We ran r²SCAN+rVV10 on GaTeS₃ [P2₁/c, #14] and found that its density-of-states mass of conduction electrons is 2.1 mₑ, its effective density of states in the conduction band at 300 K is 7.7e+19 per cm³, its CB1–CB2 separation is 0.00 eV, its effective mass of a hole (m*h) is 0.26 mₑ, its density of states effective mass of holes is 2.1 mₑ and its valence-band effective DOS at 300 K is 7.7e+19 per cm³. When FeGa2Se3S [P1] is calculated with r²SCAN, the ΔHf is -0.64 eV atom⁻¹. When Al₂Ba [C2/m, #12] is calculated with r²SCAN, the average volume of barium atoms by Bader partitioning is 30.6 Å^3 and the average volume of aluminum atoms by Bader partitioning is 28.4 Å^3. We ran r²SCAN on GaSiF₅ [Immm, #71] and found that its effective mass of electrons is 1.10 mₑ. When MgCaSrSbP [Cmc2₁, #36] is calculated with r²SCAN+rVV10, the elastic modulus c44 is 18.3 GPa, the elastic modulus c55 is 39.8 GPa and the elastic modulus c66 is 26.6 GPa. We ran r²SCAN+rVV10 on Ga₂TlKCl₈ [R3̄, #148] and found that its V/N is 28.3 Å³/atom. We ran r²SCAN on AuIrZr₄ [P4/mmm, #123] and found that its DOS at EF with SOC is 0.60 per eV per atom. We ran r²SCAN+rVV10 on Ga₂SrI₆ [R3, #146] and found that its splitting of the top two valence bands is 0.57 eV. When C₅H₁₁F₄N₂P [P1̄, #2] is calculated with r²SCAN+rVV10, the N 2p PDOS per atom integrated over occupied states is 3.1, the centre of gravity of the occupied N 2p states with respect to the top of the valence band is -5.05 eV, the F 2p PDOS per atom integrated over occupied states is 5.6 and the centre of gravity of the occupied F 2p states with respect to the top of the valence band is -4.87 eV. When UHgTl₂Cl₆ [P1, #1] is calculated with r²SCAN+U, the density-of-states mass of conduction electrons is 16 mₑ, the effective density of states in the conduction band at 300 K is 1.6e+21 per cm³, the separation between the lowest conduction band and the next one of the same spin is 0.46 eV, the separation between the spin-up and spin-down conduction band minima is 1.00 eV, the effective mass of a hole (m*h) is 16 mₑ and the density of states effective mass of holes is 9.5 mₑ. When ZnBa₂S₂F₂ [P4̄m2, #115] is calculated with r²SCAN, the effective mass of electrons is 0.40 mₑ. We ran r²SCAN on V3PN [Cmcm] and found that its G is 121 GPa, its E is 312 GPa, its negative ratio of transverse to axial strain is 0.29, its volumetric mass density is 5.99 g/cm^3, its K is 244 GPa and its universal anisotropy factor AU is 0.64. When dravite tourmaline NaMg₃Al₆Si₆O₃₁B₃H₄ is calculated with r²SCAN, the V/N is 9.8 Å³/atom. We ran r²SCAN shifted to the HSE06 gap on NbAcON₂ [P4mm, #99] and found that its theoretical absorption onset relative to the band gap is 0.70 eV, its photon energy hν at the 10 per micron onset of direct absorption is 1.46 eV, its α at 589 nm (direct transitions only) is 10 per μm and its ideal solar cell efficiency for a 0.5 μm thick absorber with direct absorption only is 12.3 %. We ran r²SCAN on Ir₂Sc₃Y₂ [C2/m, #12] and found that its DOS at EF with SOC is 0.94 per eV per atom and its cohesive energy with SOC is 5.40 eV atom⁻¹. When Ga₂Rh₂MgSc [P3̄m1, #164] is calculated with r²SCAN, the V/N is 15.8 Å³/atom. When MnMg₃Te₄ [P4̄m2, #115] is calculated with HSE, the theoretical direct band gap is 3.34 eV and the bandgap calculated with spin–orbit coupling (SOC) is 3.14 eV. When Ti₃FeBi₅O₁₅ [P2₁, #4] is calculated with r²SCAN+U, the effective mass of electrons is 14.00 mₑ. When PbC₄N₆ [Pnma, #62] is calculated with r²SCAN, the average volume of lead atoms by Bader partitioning is 21.3 Å^3, the average volume of carbon atoms by Bader partitioning is 7.6 Å^3 and the average volume of nitrogen atoms by Bader partitioning is 18.5 Å^3. When ScZr4S8 [R-3m] is calculated with r²SCAN, the ΔHf is -1.91 eV atom⁻¹. When SnInNi₂ [Pmm2, #25] is calculated with r²SCAN, the CIELAB lightness L* is 75, the colour parameter a* is 7, the color parameter b* is 10 and the CIELAB chroma C* is 12. We ran r²SCAN+rVV10 shifted to the HSE06 gap on C₁₂H₈N₂O₄S₃ [P2₁2₁2, #18] and found that its n∞ is 2.02, its optical dielectric constant is 4.06, its refractive index at 589 nm is 2.14, its birefringence Δn at long wavelengths is 0.271, its birefringence Δn at 589 nm is 0.336 and its Abbe no. is 7.9. When Zr₃Ni₂B₂N₃ [I4/mmm, #139] is calculated with r²SCAN, the B–N nearest-neighbor distance is 1.49 angstrom, the Ni–B nearest-neighbor distance is 2.05 angstrom and the Zr–N nearest-neighbor distance is 2.14 angstrom. Experimentally, Ba2Cu7(AsO4)6 (P-1) has a volume of 12.82 Å³/atom (diffraction). When Ba2Cu7(AsO4)6 [P-1] is calculated with r²SCAN+U, the V/N is 12.9 Å³/atom.